{"compound": "triclinic SiGeO4", "space_group": "#1", "method": "GGA-PBEsol", "ε∞ (isotropic average)": 2.799, "long-wavelength refractive index n∞ averaged over polarisation directions": 1.673}
{"compound": "cubic Sc2AlHg", "space_group": "#225", "method": "HSE06 hybrid DFT", "calculated Eg [eV]": 0.0}
{"compound": "rhombohedral CaZrN2", "space_group": "#166", "system": "+1% biaxial strain in the (0001) plane, other dimensions held", "method": "GLLB-SC", "calculated Eg^dir [eV]": 2.590}
{"compound": "delafossite PdCoO2", "space_group": "R-3m", "system": "+0.8% biaxial strain in the (10-10) plane", "method": "PBEsol+DMFT", "largest persistent d-electron local moment in the paramagnet [μ_B]": 0.094, "largest instantaneous d-electron local moment [μ_B]": 1.035, "quasiparticle mass enhancement factor m*/mb": 1.259}
{"compound": "Ni2B", "space_group": "I4/mcm", "method": "r2SCAN meta-GGA", "average volume per atom [A^3/atom]": 9, "measured": "volume 8.82 Å³/atom (diffraction)"}
{"compound": "Li2MgI4", "space_group": "Cmmm", "system": "on the lattice of Li2CdI4", "method": "HSE06 hybrid DFT", "calculated Eg^dir [eV]": 4.490}
{"compound": "Sc3TiRh2", "space_group": "P4mm", "method": "r2SCAN meta-GGA", "crystallographic density Dx [g/cc]": 5.812, "mean NN distance [angstrom]": 2.734, "a-axis length [angstrom]": 3.176, "unit-cell parameter c [angstrom]": 11.00, "first-shell ⟨d⟩ at the Sc site [angstrom]": 3.108}
{"compound": "HfGaAl", "space_group": "Imma", "method": "HISS", "mean density of states in a window of roughly ±0.2 eV centred on EF [states/eV per atom]": 0.152}